Simulation summary

In2Ga4As5Sb (space group P3m1), neutral In vacancy (next to 4 As), 36-atom cell, from the pure elements; DFT (PBEsol) (remark: doubtful); defect formation energy 2.2 eV
Bi2Te3 (dibismuth tritelluride) (space group R-3m), isolated sheet, 2L; HSE06@PBE; calculated E_g 0.8 eV; vs measured: Bi2Te3 (rhombohedral tetradymite, R-3m): band gap 0.14 eV (film, 10 layers, 300 K, ARPES)
InGaNAs (space group P3m1), (11-20) surface, 7.6 Å film; PET-MAD-S 1.6 (machine-learned potential); surface energy 0.6 J/m2
In4Te2SeS (space group P3m1), neutral Te vacancy (site 2 of 2), 32-atom cell, from the pure elements; vdW-DF2 (remark: doubtful: it includes the strain energy of another functional's geometry); defect formation energy 0.6 eV
Y2ScAlO6 (space group P-6m2); DFT (PBEsol); θ_D from elastic constants 586.5 K
tetrataenite (NiFe), (101)-oriented surface, 10.3 Å thick film; DFT (PBE); mean NN distance 2.483 angstrom; geometric slab thickness excluding atomic radii 8.173 angstrom; min. internuclear distance 2.473 angstrom
ScTiN2 (space group Pmmn), (010)-oriented surface, 6.6 Å thick film; DFT (PBE); surface energy 1.2 J/m2
Pb2SSe (space group R-3m), (11-20)-oriented surface, 6.4 Å thick film; DFT-LDA (remark: doubtful: it includes the strain energy of another functional's geometry); surface energy 0.7 J/m2
NbSe2 (niobium(IV) selenide) (space group P63/mmc), isolated sheet, number of layers: 1; MACE-MPA-0 (machine-learned potential) (remark: doubtful: it includes the strain energy of another functional's geometry); formation energy -0.8 eV per atom
GaSb (gallium(III) antimonide), (110) thin film, approx. thickness 9 Å, Bi instead of the outermost Sb; DFT (PBEsol); mean NN distance 2.653 angstrom; vertical distance between the top and bottom atoms 7.316 angstrom; distance from a substituted site to the nearest host atom in the film 2.695 angstrom
SnGe2O6 (space group C2); rSCAN (remark: doubtful: it includes the strain energy of another functional's geometry); excess enthalpy over a mechanical mixture of R32 GeO2 and R32 SnO2 -4.580 meV per atom
zinc-blende GaP (space group F-43m), (110) surface, 15.4 Å film; DFT (PBEsol); surface energy 0.9 J/m2; vs measured: surface energy 1.9 J/m² (zinc-blende, (110) face)